Na3BP2O8 (C2/c): theory against experiment

Volume
- calculated, r²SCAN: 11.69 Å³/atom
- lab: 11.78 Å³/atom (diffraction)

Density
- calculated, r²SCAN: 2.74 g/cm³
- lab: 2.72 g/cm³ (monoclinic, X-ray density)